{"compound": "InGaP2", "space_group": "P3m1", "method": "HSE06", "lattice parameter along the a axis [Å]": 3.998, "c lattice constant [Å]": 19.83, "mass density [g/cm³]": 4.473, "average nearest-neighbor distance [Å]": 2.430, "shortest center-to-vertex distance in the Ga coordination polyhedron [Å]": 2.367, "distance from gallium to the furthest atom in its first coordination sphere [Å]": 2.426}
{"compound": "As1 Sb1", "space_group": "P6₃mc", "method": "LDA", "remark": "doubtful: it includes the strain energy of another functional's geometry", "ΔE relative to C2/m [meV per atom]": 193.0}
{"compound": "Hf3 O5", "space_group": "C2/c", "method": "MACE-MPA-0 (machine-learned potential)", "formation enthalpy [eV/atom]": -3.28}
{"compound": "Hf4FeCuP2", "space_group": "Pm", "method": "PBEsol", "formation enthalpy [eV/atom]": -0.88}
{"compound": "HfTa2W8", "space_group": "C2/m", "system": "+1.5% uniaxial strain along [001]", "method": "r2SCAN", "lattice parameter along the a axis [Å]": 16.36, "unit-cell parameter b [Å]": 3.185, "c lattice constant [Å]": 7.318, "mass density [g/cm³]": 18.21, "average nearest-neighbor distance [Å]": 2.748, "shortest center-to-vertex distance in the Ta coordination polyhedron [Å]": 2.725}
{"compound": "MoW3Te8", "space_group": "Imm2", "system": "+2% biaxial strain in the (010) plane, other dimensions held", "method": "LAK", "average electron effective mass [m_e]": 0.55}
{"compound": "Bi8 Pt1 Rh2 Zn1", "space_group": "I4/mmm", "method": "r2SCAN", "DOS within ~0.4 eV of EF [states/eV per atom]": 0.347}
{"compound": "Mg4 Pt2 Sr1 Y1", "space_group": "Amm2", "system": "[100] axis strained uniaxially by +2%", "method": "r2SCAN", "distance from yttrium to the furthest atom in its first coordination sphere [Å]": 3.492, "strain averaged over the two transverse directions [%]": -0.588}
{"compound": "PbHg3STe3", "space_group": "Pmm2", "method": "r2SCAN", "remark": "doubtful", "average electron effective mass [m_e]": 0.27}
{"compound": "As1 Ga4 N1 P2", "space_group": "Cm", "system": "uniaxially strained by +3% along [001], zero transverse strain", "method": "SOGGA", "elastic strain energy [meV per atom]": 8.493, "uniaxial stress (tension positive) [GPa]": 4.983}
{"compound": "B6 Bi1", "space_group": "R3̄m", "method": "PBEsol", "calculated direct gap Eg,dir [eV]": 1.055}
{"compound": "Ru2B3", "space_group": "P63/mmc", "system": "at 5 GPa", "method": "PET-MAD-S 1.6 (machine-learned potential)", "average volume per atom [A^3/atom]": 9.2, "experimental value": "Ru2B3 (P63/mmc) at ambient pressure: volume = 9.36 Å³/atom (diffraction)"}
{"compound": "Ag5 Al1 Zn2", "space_group": "I4/mmm", "method": "PET-OMAD-S (machine-learned potential)", "C11 [GPa]": 107.0, "C12 [GPa]": 108.5, "C13 [GPa]": 105.9, "C33 [GPa]": 112.7, "C44 [GPa]": 64.16}
{"compound": "Ag2CuAsSe4", "space_group": "Aem2", "method": "r2SCAN", "calculated bandgap energy [eV]": 0.00}
{"compound": "S", "space_group": "C2/c", "method": "HSE06+D3", "calculated direct gap Eg,dir [eV]": 3.418, "harmonic mean of the directional hole effective masses [m_e]": 2.240}
{"compound": "Ba1 Cu3 O4", "space_group": "Cmmm", "system": "[001] axis strained uniaxially by +1.5%", "method": "LDA", "remark": "doubtful", "maximum site-projected spin moment [μ_B]": 0.000}